Task: estimate the DD-r2SCANH with spin-orbit coupling result for Pb3Zn3V2TeO14 (No. 150).
Answer: calculated band gap 4.85 eV
Experimentally, it has a band gap of 3.68 eV (trigonal).

Task: estimate the GGA-PBE result for Pu3Hf6C5 (No. 166).
Answer: density 13.89 g/cm³, cohesive energy 6.90 eV/atom and states at Fermi level 0.97 per eV per atom

Task: estimate the r²SCAN result for Ta2Co3Si (No. 166).
Answer: volume 12.5 Å³/atom

Q: What does GGA-PBE give for Cu4Mn3O8 (No. 166)?
A: The density is 5.48 g/cm³, the energy above competing phases is 42 meV/atom and the cohesive energy is 4.52 eV/atom.

Q: What does r²SCAN give for GdRh2S (No. 63)?
A: The magnetic moment is 0.00 μB/atom.

Task: estimate the r²SCAN result for LaNi2Be3 (No. 191).
Answer: formation energy -0.15 eV/atom

Q: What does GGA-PBE give for LiGaSe2 (lithium gallium selenide) (No. 155)?
A: The volume is 30.1 Å³/atom.
When LiGaSe2 (Pna21) is measured, the volume is 22.98 Å³/atom (diffraction).

Task: estimate the r2SCAN+rVV10 result for KMn4AsSe3 (I4mm).
Answer: volume 23.3 Å³/atom

Task: estimate the r²SCAN result for CuTaS3 (No. 63).
Answer: volume 16.6 Å³/atom
Experiment gives CuTaS3 (Pnma) a volume of 19.80 Å³/atom (diffraction).

Task: estimate the r²SCAN result for Co2NiAl4 (P4/mmm).
Answer: density 5.22 g/cm³, energy above competing phases 71 meV/atom, cohesive energy 4.55 eV/atom and states at Fermi level 0.41 per eV per atom

Task: estimate the r²SCAN result for NaGa2H7 (No. 4).
Answer: shear modulus 4.2 GPa and Young's modulus 10 GPa

Task: estimate the vdW-DF3-opt2 result for Hg2PdI6 (No. 2).
Answer: density 6.40 g/cm³

Task: estimate the HSE result for HgHfF6 (No. 132).
Answer: calculated least direct gap 5.62 eV, density 7.23 g/cm³ and energy above competing phases 43 meV/atom

Q: What does r2SCAN+U+rVV10 give for WIBr2 (No. 63)?
A: The largest altermagnetic splitting is 0.17 eV, the mean altermagnetic splitting is 0.032 eV and the lead of the best altermagnetic order over the best other is -0.2 meV per magnetic atom.

Task: estimate the HSE result for YBi3Se3S3 (No. 12).
Answer: calculated least direct gap 1.49 eV

Q: What does PBEsol+DMFT at 600 K with a fixed double counting give for Hf4Mn5Fe3 (No. 38) (double counting: fixed, kelvin: 600)?
A: The magnetic ions' share of the states at the poorer edge of the gap by DMFT, taken as 0 if there is no gap or a wide band sets it is 0.0 %.

Task: estimate the r2SCAN+U result for VMoO5 (vanadyl molybdate) (No. 129).
Answer: magnetic moment 0.00 μB/atom

Task: estimate the GGA-PBE result for Y3Sc3RuPd2 (No. 189).
Answer: formation energy -0.57 eV/atom

Q: What does r2SCAN+U fit to orders, Monte Carlo give for NaMo2F7 (No. 225) (transition: Néel)?
A: The Néel temperature by the fit to orders is 272 K.

Q: What does GGA-PBE give for Sc2IrHg (No. 225)?
A: The volume is 19.1 Å³/atom.

Task: estimate the r²SCAN result for Li3LuF6 (No. 148).
Answer: density 4.61 g/cm³, energy above competing phases 106 meV/atom and cohesive energy 5.00 eV/atom

Q: What does r²SCAN give for BiF3 (Cmcm)?
A: The density is 8.01 g/cm³, the energy above competing phases is 22 meV/atom and the cohesive energy is 3.82 eV/atom.
As measured, BiF3 (phase not stated) has a density of 8.25 g/cm³ (293 K) and a cohesive energy of 3.47 eV per atom (heats of formation).

Task: estimate the r²SCAN result for PbCl2-type europium(II) chloride.
Answer: formation energy -2.75 eV/atom
Experiment gives it a formation enthalpy of -194 kcal/mol (298 K).

Q: What does r²SCAN give for GdGaWO6 (No. 2)?
A: The volume is 12.2 Å³/atom.

Task: estimate the r²SCAN result for CrNbO4 (chromium niobate) (No. 109).
Answer: spin polarisation of a current along its best direction 0.0 %, largest altermagnetic splitting 0.00 eV, mean altermagnetic splitting 0.000 eV and lead of the best altermagnetic order over the best other -12.0 meV per magnetic atom

Q: What does GGA-PBE give for GdMoO4 (No. 13)?
A: The volume is 12.7 Å³/atom.

Task: estimate the GGA-PBE result for V2WReB4 (No. 44).
Answer: bulk modulus 316 GPa

Task: estimate the r2SCAN+U+rVV10 result for TlMnCl3 (thallium manganese chloride) (No. 62).
Answer: formation energy -1.47 eV/atom

Task: estimate the r2SCAN+U result for TiSiF6 (No. 148).
Answer: largest atomic moment 1.45 μB, magnetisation 0.24 T and lead of parallel spins over the best other order 0.0 meV per magnetic atom

Task: estimate the GGA-PBE result for T′-praseodymium cuprate (No. 139) (remark: 4f moments left out).
Answer: magnetic moment 0.00 μB/atom

Task: estimate the GGA-PBE result for Tl2WO4 (I-42d).
Answer: density 6.27 g/cm³, energy above competing phases 13 meV/atom and cohesive energy 5.21 eV/atom
In experiments on Tl2WO4 (hexagonal), the density is 7.854 g/cm³.

Q: What does HSE give for Ba2BiI (No. 166)?
A: The calculated band gap is 1.36 eV.